r²SCAN run on KBiO3 (R-3c) finished: density = 6.74 g/cc, energy relative to competing phases = 64 meV per atom, cohesive energy = 3.56 eV per atom
DD-RSH-CAM with spin-orbit coupling run on Fr2GeO3 (C2/m) finished: calculated energy band gap = 6.53 eV
r²SCAN run on Zr5BrCl3 (P3m1) finished: plasma frequency for light polarized along a = 2.11 eV, ωp,b = 2.11 eV, Drude plasma frequency for E ∥ c = 0.00 eV
Boltzmann equation in the hybrid HSE06 run on ZnAl2SnN4 (I-42m), temperature: 300, grain: 20 finished: mean phonon thermal conductivity at room temperature from Boltzmann transport with the HSE06 hybrid functional = 80.65 W/mK, κL along the lowest-κ direction at room temperature (HSE06, BTE) = 65.03 W/mK, ratio of maximum to minimum directional lattice thermal conductivity at room temperature from the Boltzmann transport equation with HSE06 = 1.36, average phonon linewidth-to-frequency ratio at room temperature from the Boltzmann transport equation with HSE06 = 0.50 %, coherence (tunnelling) conductivity normalised to total κL at room temperature (HSE06 + BTE) = 0.20 %, HSE06 mean lattice thermal conductivity κ_lat at room temperature including boundary scattering in 20 nm grains = 11.5 W/mK
r2SCAN+rVV10 run on MgZr5Sb2 (P-4m2) finished: bulk modulus K = 100 GPa
r2SCAN+rVV10 run on Rb4Pd (Pmmn) finished: bulk modulus K = 4 GPa
r²SCAN run on Fe5Co2 (R-3m) finished: atomic volume = 11.5 Å³/atom
r2SCAN+U, with HSE06's ε∞ run on MnV2O6 (P42/mnm) finished: εs = 180.7
r²SCAN run on HgTaS2 (P63/mmc) finished: root-mean-square Fermi speed ⟨v_F²⟩^(1/2) = 3.77 10⁵ m/s, plasma frequency for light polarized along a = 3.78 eV, ωp,b = 3.78 eV, Drude plasma frequency for E ∥ c = 0.85 eV
r²SCAN run on TlInSe2 (R-3m), (0001) surface finished: ionization potential (IP) = 4.22 eV
HSE run on GaAl3N4 (R3m) finished: net magnetization = 0.00 μB/atom
r²SCAN run on Zr2Se3 (R-3c) finished: enthalpy of formation = -1.51 eV per atom
HSE06 with spin-orbit coupling where it matters, over all directions run on SrPdO3 (Pnma), carriers: electrons finished: me* = 0.81 mₑ
phonons at Γ and the response to a field (r2SCAN) run on K4ZnGa12P10 (I-43m), temperature: 600, bands: hse06, carriers: electrons, doping: 19 finished: static dielectric constant used in AMSET = 14.8, effective polar optical phonon energy ħω_po = 27 meV
r²SCAN run on Zr6In2N (Fm-3m) (remark: the magnetic order is undecided) finished: largest site-resolved magnetic moment = 0.06 μB, μ_0M_s = 0.06 T, magnitude of the spin polarization at the Fermi level = 68 %, energy of the lowest non-ferromagnetic order relative to the ferromagnetic state = 3 meV per magnetic atom
r2SCAN+rVV10 run on Na3Cu3SeS2 (Cmcm) finished: shear modulus = 28 GPa
r²SCAN run on MgCo2S4 (Fd-3m) finished: atomic volume = 16.6 Å³/atom
GW (G0W0@r2SCAN) run on chalcopyrite MgSiP2 (I-42d), start: r²SCAN finished: calculated energy band gap = 2.34 eV [observed: band gap = 2.2 eV]
isotropic Eliashberg theory in PBEsol run on Nb6InSi (F4132) finished: isotropic Migdal–Eliashberg critical temperature = 25.2 K
r²SCAN run on (01-12) RaSnF6 surface (R-3) finished: surface formation energy = 0.43 J/m²
r²SCAN run on Ni2Ge (P-62m) finished: enthalpy of formation = -0.26 eV per atom [observed: Ni2Ge (Pnma): formation enthalpy = -111 kJ/mol]
r²SCAN run on (101) Al2O3 surface (Cmc21) (remark: may be polar) finished: surface formation energy = 1.43 J/m² [observed: Al2O3 (phase not stated): mean surface energy = 0.905 J/m² (polycrystal)]
r²SCAN run on K2Na2Ta3WO12 (R3m) finished: net magnetization = 0.00 μB/atom
r²SCAN run on Bi2AsS2 (C2/m) finished: electron-phonon coupling strength calculated with r2SCAN at a hole concentration of 0.1 per atom = 0.74, logarithmic average phonon frequency ω_log at 0.1 holes per atom in r2SCAN = 7.4 meV, superconducting critical temperature Tc at a hole doping of 0.1 per atom (anisotropic theory, r2SCAN) = 3.5 K, r2SCAN superconducting transition temperature at a doping of 0.1 holes per atom = 3.0 K